r²SCAN+rVV10 predicts that TlSbO3 [P6322] has a κ_lat along the highest-conductivity axis (T = 300 K, r2SCAN+rVV10) of 4.6 W/mK.
DFT-r2SCAN predicts that Tm6TaO12 [R-3] has a theoretical density of 9.42 g/cc, an E_hull (compound itself excluded from the hull) of 19 meV per atom and a DOS(EF) of 0.43 per eV per atom.
r²SCAN+rVV10 gives Ge3SiH4 [P3m1] a volume per atom of 16.9 Å³ per atom.
DFT-r2SCAN predicts that Zr3B3N [P-3m1] (remark: the magnetic order is undecided) has a max. atomic moment of 0.11 μ_B, a μ0M of 0.05 T and an absolute DOS spin polarization at EF of 16 %.
DFT-r2SCAN predicts that SrPb3O [P4/nmm] has a shear modulus of elasticity of 20 GPa and an E of 51 GPa.
DFT-HSE06 predicts that Zn2ScAlO5 [P63/mmc] has a calculated Eg of 4.60 eV.
DFT-r2SCAN gives Sc₆Al₂N [Fm-3m] a bulk modulus K of 83 GPa.
r²SCAN, from the optical spectrum gives Hf₃Te₂ [I4/mmm] an ωp,intra of 3.05 eV.
r²SCAN+D4 predicts that Nb₂V [P-3m1] has a shear modulus of elasticity of 32 GPa and an E of 89 GPa.
r²SCAN+rVV10 gives YIr₃B [Pm-3m] a volume per atom of 14.7 Å³ per atom.
DFT-r2SCAN gives beta-Al2TiO5 [Cmcm] a shear modulus of elasticity of 105 GPa and an E of 268 GPa. Experiment gives it a Young's modulus of 18 GPa (300 to 1260 K, mean over range, likely microcracked ceramic).
DFT-r2SCAN predicts that TiVO₂ [R-3m] has a magnetic moment of 0.01 Bohr magnetons per atom.
a learned potential, on a structure that the potential relaxed and DFT didn't predicts that Na₃ScZr₄Se₈ [R3m] has an equilibrium volume V0 from ML force field relaxation only (no DFT relaxation) of 21.10 Å³ per atom, an energy of formation ΔEf from a machine-learned interatomic potential at the geometry optimized with that potential rather than DFT of -1.537 eV atom⁻¹ and a ML-potential decomposition energy (negative if stable, structure relaxed by the potential and not by DFT) of 83 meV per atom.
r²SCAN+U gives TiGeVO₆ [P-42₁m] a ΔEf of -2.54 eV atom⁻¹.
DFT-r2SCAN gives TiTc₂Al [Fm-3m] a ΔEf of -0.41 eV atom⁻¹.
DFT-r2SCAN gives the (10-14) surface of Ta6Zn7 [R-3m] a surface energy of 2.45 J/m2.
DFT-HSE06 predicts that w-BN [P63mc] has a calculated Eg (direct) of 10.01 eV, a theoretical density of 3.53 g/cc and an E_hull (compound itself excluded from the hull) of 59 meV per atom. Experiment gives it a density of 3.49 g/cm³ (wurtzite, 296 K). Experiment gives BN (hexagonal (layered), P63/mmc) a smallest direct gap of 6.42 eV (film, 300 K, photocurrent excitation spectroscopy).
DFT-r2SCAN predicts that CoBe₆ [R-3] has a max. atomic moment of 1.40 μ_B, a μ0M of 0.00 T, an absolute DOS spin polarization at EF of 0.00 % and an energy of the lowest non-ferromagnetic order relative to the ferromagnetic state of -10 meV per magnetic atom.
r²SCAN+rVV10 predicts that NaIn₅Te₆ [P-3m1] has a theoretical density of 6.37 g/cc, an E_hull (compound itself excluded from the hull) of 29 meV per atom, a cohesive energy (E_coh) of 2.96 eV atom⁻¹ and a DOS(EF) of 0.29 per eV per atom.
DFT-r2SCAN predicts that Zr5Sn3O [P63/mcm] has a bulk modulus K of 130 GPa.
r²SCAN+DMFT at 600 K with a fixed double counting gives MnCu₇ [C2/m] a relative change in ρ at one-tenth of the assumed scattering rate of 14 %, a thermoelectric power factor S²σ of the paramagnetic phase at 600 K from DMFT of 10.8 μW/(cm K²) and an electronic thermal conductivity κe in the paramagnetic state at 600 K from DMFT of 22.0 W/mK.
DFT-HSE06 predicts that LiIn₄P₃Te₂ [I-4m2] has a calculated Eg of 1.47 eV.
HSE06, on the structure from r²SCAN, of the electrons alone, at long wavelengths predicts that CuMo₂O₇ [C2] has a refractive index of 2.190 and a birefringence magnitude of 0.252.
DFT-HSE06 predicts that Cs2Ba4Zn5Sn29 [R3] has a calculated Eg (direct) of 0.58 eV.
r²SCAN+rVV10 gives defect chalcopyrite HgGa₂S₄(101) surface [I-4] a surface energy of 0.59 J/m2.
phonons at Γ and the response to a field (r²SCAN) predicts that Ag₂AlBSe₄ [I-4] has a static permittivity entered in the AMSET transport calculation of 9.4 and an effective polar-optical-phonon (POP) energy of 24 meV.
DFT-PBEsol predicts that Ti₃Se₄ [P6₃/m] has a bulk resistivity at room temperature of 58.8 uOhm cm. When Ti3Se4 (C2/m) is measured, the resistivity is 400 μΩ cm (polycrystal, 300 K, van der Pauw).
r²SCAN, for the best-conducting or the mean polarisation predicts that Ca₂Sc₄SiSe₅ [P2/m] (remark: above a zero of ε1 at 1.16 eV that is too damped to count) has a ħω_p of the lowest plasmon (most conductive polarisation or polarisation average) of 17.13 eV.
DFT-PBEsol gives Ti₄B₂C₂O [P-3m1] a bulk resistivity at room temperature of 13.2 uOhm cm.
r²SCAN+U gives Cs₂MnO₄ [Pnma] a shear modulus of elasticity of 12 GPa and an E of 32 GPa.
DFT-PBEsol predicts that Sc2GaN [P63/mmc] has a shear modulus of elasticity of 79 GPa and an E of 194 GPa.
DFT-r2SCAN gives TaMo [Cmmm] a theoretical density of 13.81 g/cc, an E_hull (compound itself excluded from the hull) of -13 meV per atom, a cohesive energy (E_coh) of 7.00 eV atom⁻¹ and a DOS(EF) of 0.54 per eV per atom.